Calculated properties

Q: What does DFT (r2SCAN) give for kolbeckite (ScPO4·2H2O)?
A: The volume is 10.4 A^3/atom.
As measured, it has a volume of 10.27 Å³/atom (293 K, diffraction).

Q: What does DFT (r2SCAN) give for CsGeBrCl2 [#33]?
A: The volume is 35.4 A^3/atom.

Task: estimate the hybrid DFT (HSE06) result for BiHg2BeF7 [#1].
Answer: volume 16.3 A^3/atom

Task: estimate the DFT (r2SCAN) result for LaPdSb [F-43m].
Answer: volume 26.5 A^3/atom

Q: What does DFT (r2SCAN) give for defect chalcopyrite HgAl2S4?
A: The volume is 22.8 A^3/atom.
In the lab, it shows a volume of 22.07 Å³/atom (diffraction).

Q: What does DFT-PBEsol give for LaCuAl4Ge2 [P4/mmm]?
A: The volume is 18.5 A^3/atom.

Q: What does DFT (r2SCAN) give for PdAu2O4 [#88]?
A: The volume is 12.7 A^3/atom.

Task: estimate the hybrid DFT (HSE06) result for AlSn2TaO6 [P-31c].
Answer: volume 17.5 A^3/atom

Task: estimate the r2SCAN+rVV10 result for Na3Au3Bi2 [R-3m].
Answer: volume 25.1 A^3/atom

Task: estimate the DFT (r2SCAN) result for Sr3Ga2TiO8 [#29].
Answer: volume 12.8 A^3/atom

Q: What does DFT (r2SCAN) give for MgGa2Te4 [I-4]?
A: The volume is 32.6 A^3/atom.

Q: What does hybrid DFT (HSE06) give for Na4ZnTeO6 [#5]?
A: The volume is 11.6 A^3/atom.